Simulation summary

L12 Pt₃Ag [Pm3̄m] / DFT (PBE) / density 18.03 g/cc / ⟨dNN⟩ 2.826 angstrom / lattice parameter a 3.997 angstrom / Pt-site bond length averaged over the 12 nearest neighbours 2.826 angstrom [experiment: a = 3.88 Å (γ, L1_2 (AuCu3 type), composition approximate)]
LiZn5O3F5 [R3m] / DFT (PBEsol) / density 4.982 g/cc / ⟨dNN⟩ 1.976 angstrom / lattice parameter a 6.104 angstrom / lattice parameter c 14.78 angstrom / Zn-site bond distance averaged over the first neighbor shell 2.071 angstrom
Sc2GaAl2N5 [R-3m] / DFT (PBEsol) / density 4.859 g/cc / ⟨dNN⟩ 2.115 angstrom / lattice parameter a 3.018 angstrom / lattice parameter c 36.87 angstrom / Ga-site bond length averaged over the 6 nearest neighbours 2.135 angstrom
H2TaNbO6 [R3] / DFT (PBE) / density 6.706 g/cc / ⟨dNN⟩ 1.561 angstrom / lattice parameter a 4.687 angstrom / lattice parameter c 14.52 angstrom / H-site bond length averaged over the 6 nearest neighbours 2.183 angstrom
Sn3As4 [P63/m] / DFT (PBEsol) / density 4.917 g/cc / ⟨dNN⟩ 2.638 angstrom / lattice parameter a 10.97 angstrom / lattice parameter c 4.251 angstrom / As-site bond length averaged over the 3 nearest neighbours 2.654 angstrom
tetragonal FeSe [P4/nmm] / r2SCAN+rVV10 (remark: not the ground state; doubtful) / density 6.173 g/cc / ⟨dNN⟩ 2.280 angstrom / lattice parameter a 3.641 angstrom / lattice parameter c 5.472 angstrom / Fe-site bond length averaged over the 8 nearest neighbours 2.427 angstrom [experiment: density 6.7 g/cm³ (300 K), a = 3.772 Å (tetragonal, PbFCl-like, powder, 300 K, X-ray PDF refinement)]
orthorhombic PdIrSi₂ [Pmm2] / DFT (PBE) / density 10.46 g/cc / ⟨dNN⟩ 2.463 angstrom / lattice parameter a 3.000 angstrom / lattice parameter b 3.659 angstrom / lattice parameter c 15.40 angstrom / Pd-site bond length averaged over the 12 nearest neighbours 2.755 angstrom
tetragonal Al₄Ni₃Ag [P4/mmm] / r2SCAN meta-GGA / density 6.357 g/cc / ⟨dNN⟩ 2.513 angstrom / lattice parameter a 2.867 angstrom / lattice parameter c 12.46 angstrom / Ag-site bond length averaged over the 14 nearest neighbours 2.911 angstrom
cubic Zn₄CuRe₃ [Im3̄m] / DFT (PBE) / density 13.14 g/cc / ⟨dNN⟩ 2.627 angstrom / lattice parameter a 6.068 angstrom / Re-site bond length averaged over the 8 nearest neighbours 2.627 angstrom
HgZnO2 [P3m1] / DFT (PBEsol) / density 8.676 g/cc / ⟨dNN⟩ 2.012 angstrom / lattice parameter a 3.335 angstrom / lattice parameter c 5.922 angstrom / O-site bond length averaged over the 4 nearest neighbours 2.121 angstrom
hexagonal TiTaS₄ [P6̄m2] / PBE+D3(BJ) / density 5.323 g/cc / ⟨dNN⟩ 2.447 angstrom / lattice parameter a 3.302 angstrom / lattice parameter c 11.80 angstrom / Ti-site bond length averaged over the 6 nearest neighbours 2.426 angstrom
hexagonal InS [P6₃/mmc] / PBE+D3(BJ) / density 4.640 g/cc / ⟨dNN⟩ 2.531 angstrom / lattice parameter a 3.876 angstrom / lattice parameter c 16.16 angstrom / S-site bond length averaged over the 3 nearest neighbours 2.531 angstrom [experiment: InS (Pnnm): density 5.18 g/cm³]
AlSc4InN6 [C2/m] / r2SCAN meta-GGA / density 5.027 g/cc / ⟨dNN⟩ 2.172 angstrom / lattice parameter a 5.496 angstrom / lattice parameter b 9.429 angstrom / lattice parameter c 5.488 angstrom / angle between the a and c axes of the conventional cell 109.5 °
rhombohedral AlScO₃ [R3] / DFT (PBE) / density 3.744 g/cc / ⟨dNN⟩ 1.952 angstrom / lattice parameter a 5.197 angstrom / lattice parameter c 13.65 angstrom [experiment: AlScO3 (perovskite, Pnma): density 4.28 g/cm³]
monoclinic PtZrS₂Se₂ [C2/m] / PBE+D3(BJ) / density 6.707 g/cc / ⟨dNN⟩ 2.493 angstrom / lattice parameter a 12.29 angstrom / lattice parameter b 3.682 angstrom / lattice parameter c 5.944 angstrom / angle between the a and c axes of the conventional cell 110.7 °
AlGaN2 [P3m1] / DFT (PBE) / density 4.623 g/cc / ⟨dNN⟩ 1.922 angstrom / lattice parameter a 3.172 angstrom / lattice parameter c 5.142 angstrom / Al-site bond length averaged over the 4 nearest neighbours 1.917 angstrom
hexagonal Sc₂CO [P6̄m2] / DFT-LDA / density 3.680 g/cc / ⟨dNN⟩ 2.152 angstrom / lattice parameter a 3.727 angstrom / lattice parameter c 4.424 angstrom / Sc-site bond length averaged over the 5 nearest neighbours 2.176 angstrom
rhombohedral Pd₃Au [R3̄m] / DFT (PBE) / density 13.42 g/cc / ⟨dNN⟩ 2.797 angstrom / lattice parameter a 2.826 angstrom / lattice parameter c 27.70 angstrom / Pd-site bond length averaged over the 12 nearest neighbours 2.820 angstrom
tetragonal PbS [I4/mmm] / r2SCAN+rVV10 / density 7.557 g/cc / ⟨dNN⟩ 2.970 angstrom / lattice parameter a 4.200 angstrom / lattice parameter c 5.961 angstrom / minimum pair distance r_min around Pb sites 2.970 angstrom [experiment: PbS (Fm-3m): density 7.59 g/cm³ (298 K)]
monoclinic CuCo [C2/m], R3̄m site ordering / DFT (PBE) / density 8.878 g/cc / ⟨dNN⟩ 2.498 angstrom
cubic Te [Pm3̄m], -3% strain applied along the [110] axis / r2SCAN meta-GGA / density 6.577 g/cc / ⟨dNN⟩ 3.180 angstrom / distance from tellurium to the closest atom in its first coordination shell 3.180 angstrom / maximum distance from Te to its first-shell neighbors 3.191 angstrom / mean transverse strain ε_trans 1.319 % [experiment: unstrained Te (hexagonal (trigonal symmetry), P3121): density 6.24 g/cm³ (298 K)]
orthorhombic CrMg₂SO₈ [Amm2] / DFT (PBEsol) / density 3.115 g/cc / ⟨dNN⟩ 1.638 angstrom / lattice parameter a 6.429 angstrom / lattice parameter b 5.333 angstrom / lattice parameter c 8.106 angstrom / S-site bond length averaged over the 4 nearest neighbours 1.489 angstrom
Ta2NbSi6 [C222] / DFT (PBEsol) / density 8.020 g/cc / ⟨dNN⟩ 2.566 angstrom / lattice parameter a 4.766 angstrom / lattice parameter b 8.257 angstrom / lattice parameter c 6.560 angstrom / Si-site bond length averaged over the 10 nearest neighbours 2.682 angstrom
cubic ordered Cd₀.₇₅Hg₀.₂₅Te [P4̄3m], under biaxial strain of -1% in the (001) plane / DFT-LDA / density 6.585 g/cc / ⟨dNN⟩ 2.777 angstrom / distance from tellurium to the closest atom in its first coordination shell 2.775 angstrom / maximum distance from Te to its first-shell neighbors 2.790 angstrom / ε⊥ (normal to the (001) plane) 1.386 %